{"formula": "Cu1 Nd1 Ni4", "sg": "Cmmm", "case": "+1.5% biaxial strain in the (001) plane", "xc": "PET-OMat-S (machine-learned potential)", "average volume per atom [Å^3/atom]": 14.5}
{"formula": "Al1 La1 Zn1", "sg": "P6_3mc", "xc": "DFT-PBEsol", "average volume per atom [Å^3/atom]": 23.0}
{"formula": "K1 S2 V1", "sg": "R3m", "xc": "DFT-PBEsol", "average volume per atom [Å^3/atom]": 19.9}
{"formula": "cubic double perovskite BYNO", "case": "+1% uniaxial strain along [111]", "xc": "MACE-MPA-0+D3(BJ) (machine-learned potential)", "average volume per atom [Å^3/atom]": 15.5, "experimental value": "unstrained Ba2YNbO6 (Fm-3m): volume 14.99 Å³/atom (diffraction)"}
{"formula": "MnPd3Zn4", "sg": "P4/mmm", "case": "+1% biaxial strain in the (001) plane", "xc": "MACE-MPA-0 (machine-learned potential)", "average volume per atom [Å^3/atom]": 14.4}
{"formula": "S4 Si1 Sr2", "sg": "P2_1/m", "xc": "MS-B86bl", "average volume per atom [Å^3/atom]": 25.8}
{"formula": "Br1 Li6 O5 P1", "sg": "F-43m", "xc": "vdW-DF", "average volume per atom [Å^3/atom]": 11.8}
{"formula": "MnPd", "sg": "P4/mmm", "case": "+2% biaxial strain in the (001) plane", "xc": "DFT (LDA)", "remark": "not the ground state", "average volume per atom [Å^3/atom]": 13.9, "experimental value": "unstrained MnPd (P4/mmm): volume 14.84 Å³/atom (diffraction)"}
{"formula": "As5 Ga3 In3 P1", "sg": "R3", "case": "-0.5% uniaxial strain along [0001]", "xc": "vdW-DF2", "average volume per atom [Å^3/atom]": 28.5}
{"formula": "Cd1 Nb1 Pt2", "sg": "P4/mmm", "xc": "PET-OMAD-S (machine-learned potential)", "average volume per atom [Å^3/atom]": 16.4}
{"formula": "MoTi2SnS8", "sg": "P3m1", "xc": "rVV10", "average volume per atom [Å^3/atom]": 20.6}
{"formula": "Cd1 Cu2 Sn1 Te4", "sg": "Aem2", "xc": "DFT (r2SCAN)", "average volume per atom [Å^3/atom]": 30.4}
{"formula": "Sr3ScPt4", "sg": "P4/mmm", "xc": "DFT-PBEsol", "average volume per atom [Å^3/atom]": 21.9}
{"formula": "Al3 Ce2 Pt4 Zn1", "sg": "P-4m2", "xc": "DFT-PBEsol", "average volume per atom [Å^3/atom]": 18.3}
{"formula": "Pd6AuCu", "sg": "P4/mmm", "case": "+2.4% uniaxial strain along [001]", "xc": "EAM (force field)", "average volume per atom [Å^3/atom]": 14.8}
{"formula": "Hg2 Mn2 S1 Te3", "sg": "R3m", "xc": "DFT-PBEsol", "remark": "not the ground state", "average volume per atom [Å^3/atom]": 29.9}
{"formula": "δ-gallium oxide", "xc": "MACE-MPA-0 (machine-learned potential)", "average volume per atom [Å^3/atom]": 10.3, "experimental value": "Ga2O3 (C2/m): volume 10.44 Å³/atom (273 K, diffraction)"}
{"formula": "Hf1 Zn1 Zr4", "sg": "P4/mmm", "case": "-0.75% biaxial strain in the (100) plane", "xc": "DFT (r2SCAN)", "average volume per atom [Å^3/atom]": 21.5}
{"formula": "S1 Se1 W1", "sg": "Cm", "xc": "r²SCAN+D3(BJ)", "average volume per atom [Å^3/atom]": 19.3}
{"formula": "Ge3 Se2 Sn1 Te2", "sg": "R3m", "case": "-0.75% uniaxial strain along [1-100]", "xc": "rev-vdW-DF2", "average volume per atom [Å^3/atom]": 26.4}
{"formula": "Ge1 O4 Si1", "sg": "I-4", "xc": "rigid-ion Morse (force field)", "remark": "doubtful", "average volume per atom [Å^3/atom]": 18.9}
{"formula": "SrAl2O4 (strontium aluminate)", "sg": "P2_1/m", "xc": "rigid-ion Morse (force field)", "average volume per atom [Å^3/atom]": 11.1, "experimental value": "SrAl2O4 (P21): volume 13.71 Å³/atom (diffraction)"}
{"formula": "PtPdHgIn", "sg": "Pmmm", "case": "at 16 GPa", "xc": "SevenNet-l3i5 (machine-learned potential)", "average volume per atom [Å^3/atom]": 16.4}
{"formula": "Ga2 Mo1 Zr2", "sg": "P4/mbm", "xc": "DFT-PBEsol", "average volume per atom [Å^3/atom]": 17.7}